BaSrNiWO6 (F-43m), -1.6% uniaxial deformation along [001] | PBEsol+U | highest spin moment of any atom 1.712 μB
tungsten(IV) sulfide, atomically thin sheet, biaxial strain ε∥ = +0.5% | DFT-HSE06 | theoretical Eg 2.34 eV
Lu2RhCoC2 (Pmmm), -1.5% biaxial strain in the (100) plane | DFT-PBEsol | lattice constant a 3.575 Å | b lattice parameter 3.715 Å | unit-cell edge length c 6.339 Å | theoretical density 10.57 g/cm3 | mean nearest-neighbor separation 2.018 Å | minimum distance from Lu to its nearest neighbors 2.409 Å
IrCo2NiAl4 (Pmmm), (001) biaxial strain, ε = -1.5% | DFT-PBEsol | density of states N(E) averaged over approximately EF ± 0.2 eV 0.474 states/eV per atom | spin polarization near EF 6.53 % | highest spin moment of any atom 0.159 μB | strain energy per atom 3.413 meV/atom | mean in-plane stress σ∥ (positive = tensile) -2.530 GPa
Na2Bi2S3Se (Imm2), +1.6% uniaxial strain along [001] | PET-OMat-S+D3(BJ) (machine-learned potential) | volume per atom 23.8 A^3/atom
27R-carborundum (R3m), (0001) biaxial strain, ε = -0.5% | Vashishta (force field) | strain energy per atom 0.733 meV/atom | mean in-plane stress σ∥ (positive = tensile) -2.319 GPa
ordered Cd0.5Hg0.5I2 (P-4m2) | PBEsol+D3(BJ) | hole effective mass mh* harmonically averaged over directions 0.435 m₀
SrAsFeSnO6 (R3) | PET-OMat-S (machine-learned potential) | volume per atom 13.5 A^3/atom
hafnium(IV) silicate (I-4m2) | RPBE | volume per atom 11.8 A^3/atom [observed: HfSiO4 (I41/amd): volume 10.73 Å³/atom (diffraction)]
Lu4AlNbO10 (Cc) | WC (remark: doubtful: it includes the strain energy of another functional's geometry) | formation energy from the elements -3.28 eV per atom
Na2ZrWS4 (P-6m2) | DFT-PBEsol | density of states N(E) averaged over approximately EF ± 0.2 eV 0.721 states/eV per atom
LiIr (P-6m2), +6.75% shear strain between [0001] and [11-20] | revTPSS | theoretical Eg 0.00 eV